First-principles data

Mo₃S₃Te₅W (No. 1), P_S (site 3 of 3), 1 out of 6
functional: r²SCAN+rVV10
calculated energy separation between the highest filled and lowest empty states: 0.000 eV

Cu₅Zr (No. 216), Sc_Zr, 1 out of 4
functional: GGA-PBEsol
unit cell dimension a: 6.793 Å
average distance from the dopant site to its 16 nearest neighbors: 2.851 Å
lattice volume change on a per-atom basis: -0.117 %

Ga3AlN4 (Cm), (010) surface, 6.3 Å film
functional: r2SCAN meta-GGA
ionization potential: 6.11 eV

In8AlGaSb10 (Cm)
functional: r2SCAN meta-GGA
average distance from Ga to its 4 nearest neighbors: 2.691 Å
average distance from Al to its 4 nearest neighbors: 2.702 Å

GaS (R-3m), sheet, 3 layers
functional: PBE+D4
electron affinity (EA): 3.90 eV

AsB₃Sb₂(100) (No. 44), 3.6-Å-thick slab
functional: SCAN
calculated bandgap energy: 1.14 eV

Ti2InN (P63/mmc), Pb substituting for In, 1 in 8
functional: GGA-PBEsol
unit cell dimension a: 3.060 Å
c: 13.88 Å
average distance from the dopant site to its 12 nearest neighbors: 3.010 Å
lattice volume change on a per-atom basis: 0.461 %

B1 MgO(001), 12.6-Å-thick slab
functional: HSE06 hybrid DFT
electron affinity (EA): 1.37 eV
experimental value: MgO (rocksalt, Fm-3m): electron affinity 0.85 eV (300 K)

GeIrNi (No. 129)
functional: GGA-PBEsol
mean atomic volume: 13.1 Å3/atom

rocksalt CNb
functional: GGA-PBE
mean atomic volume: 11.3 Å3/atom
experimental value: volume 11.16 Å³/atom (diffraction)

BC8 C(001), d_slab = 6.7 Å, hydrogen termination
functional: HSE06@PBE
calculated E_g (direct): 3.376 eV
experimental value: bulk C (diamond, Fd-3m): smallest direct gap 7.02 eV (single crystal, 295 K, reflectance)

Ba2ZrSnO6 (Fm-3m)
functional: r2SCAN meta-GGA
remark: doubtful: it includes the strain energy of another functional's geometry
ΔH_f: -3.04 eV/atom

Ge2Si (Pmn21)
functional: GGA-PBE
unit cell dimension a: 4.005 Å
lattice constant b: 12.03 Å
c: 5.648 Å
density ρ: 4.232 g/cc
average nearest-neighbour interatomic distance: 2.438 Å
shortest distance between non-H atoms: 2.426 Å

monoclinic AlNbO4 (C2/m), (001) surface, 12.3 Å film
functional: HSE06@PBE
electron affinity (EA): 2.80 eV

LiGaTe2 (R3m), (11-20) surface, 19.8 Å film
functional: SevenNet-l3i5 (machine-learned potential)
surface energy γ: 0.10 J m⁻²

pyrite-type O₂Ti
functional: GGA-PBE
mean atomic volume: 9.8 Å3/atom
experimental value: O2Ti (P42/mnm): volume 10.41 Å³/atom (diffraction)

CoIn₂Na₃O₆ (No. 12)
functional: GGA-PBEsol
ΔH_f: -1.56 eV/atom

SiZr, slab cut parallel to the (010) plane, roughly 8 angstroms thick
functional: PBE+SOC
calculated bandgap energy: 0.00 eV

PdAuIn8 (C222)
functional: MACE-MPA-0 (machine-learned potential)
mean atomic volume: 25.1 Å3/atom

Hg2ZnS2Se (P3m1)
functional: Stillinger-Weber (force field)
remark: without LO-TO splitting
maximum zone-center phonon frequency (no LO-TO splitting): 420 1/cm

Cd₃Mg₃SSe₅ (No. 156), P_Se (site 2 of 5), 1 out of 20
functional: GGA-PBE
substitution energy E_sub: 1.99 eV

Cd₂GeO₆Sn (No. 146), neutral V_Ge, 40-atom cell, chemical potentials of the pure elements
functional: GGA-PBE
E_form: 10.32 eV

AlAs₃GaIn₂P (No. 25)
functional: GGA-PBE
K_0: 59 GPa

AlInN₂ (No. 8)
functional: PET-MAD-S 1.6+D3(BJ) (machine-learned potential)
ΔH_f: -0.86 eV/atom

Ga₆N₅P (No. 156), neutral V_N (site 1 of 5), 36-atom supercell
functional: GGA-PBEsol
DOS near E_F (about ±0.4 eV): 0.118 states/eV per atom

GeNi₂Si(010) (No. 26), 16.9-Å-thick slab
functional: revPBE
remark: doubtful: it includes the strain energy of another functional's geometry
surface energy γ: 1.86 J m⁻²

orthorhombic PtSi(010) (No. 62), 3.6-Å-thick slab
functional: GGA-PBE
surface energy γ: 1.08 J m⁻²

Cu₂GaO₄Sc (No. 164), neutral V_Ga, 32-atom supercell
functional: GGA-PBE
calculated largest gap near E_F: 1.556 eV
calculated energy separation between the highest filled and lowest empty states: 0.000 eV

AuGa, slab cut parallel to the (001) plane, roughly 13 angstroms thick
functional: DFT-LDA
work function Φ: 4.44 eV

CoPdNi (I4mm), (100) surface, 5.3 Å film
functional: GGA-PBE
magnetic moment per atom: 0.97 μ_B/atom

dolomite CaMgC2O6 (R-3), B substituting for C, 1 in 8
functional: GGA-PBEsol
net μ_spin per cell: 1 Bohr magnetons
max. atomic spin moment m_s: 0.223 Bohr magnetons

Gd4O4SeS (P2/m)
functional: GGA-PBE
mean atomic volume: 17.8 Å3/atom